Computed values

compound  space group  system  theory  bulk modulus [GPa]  measured
YSc2Al3N6  Cm, #8  -  PET-OMat-S (machine-learned potential)  167  -
Co2PtAl2  I4/mmm, #139  -  SevenNet-l3i5 (machine-learned potential)  190  -
BaCaSn2O6  P4/mmm  -  SevenNet-0 (machine-learned potential)  138  -
bcc V  -  -  DFT (PBEsol)  196  bulk modulus = 161.9 GPa (isothermal)
Cs2Mg3N2S  P6/mmm, #191  -  PET-OMat-S (machine-learned potential)  24  -
1T-NbS2  P-3m1  -  DFT (LDA)  63  NbS2 (phase not stated): bulk modulus = 57 GPa
MgZnSn2O6  R3, #146  -  SevenNet-0 (machine-learned potential)  143  -
RuGe  Pm-3m, #221  at the lattice parameters of RuSi  DFT (PBE)  336  -
SnSi5C6  P3m1, #156  -  PET-OMat-S (machine-learned potential)  183  -
Hf3Sn3N8  R3, #146  -  PET-OMat-S (machine-learned potential)  126  -
ZnInPS  R3m  -  PET-OMAD-S (machine-learned potential)  66  -
H2CdO2  P-3m1, #164  -  PBE+D3(BJ)  49  bulk modulus = 37.6 GPa (powder, 300 K, X-ray diffraction in a diamond anvil cell)
HfZrTiN3  P-6m2, #187  -  PET-OMAD-S (machine-learned potential)  243  -
Ba2SrTi3O9  P-3m1  -  MACE-MPA-0 (machine-learned potential)  173  -
HfWCN  P3m1, #156  -  PET-OMAD-S (machine-learned potential)  286  -
Li2NbBiO6  R3, #146  -  MACE-MPA-0 (machine-learned potential)  75  -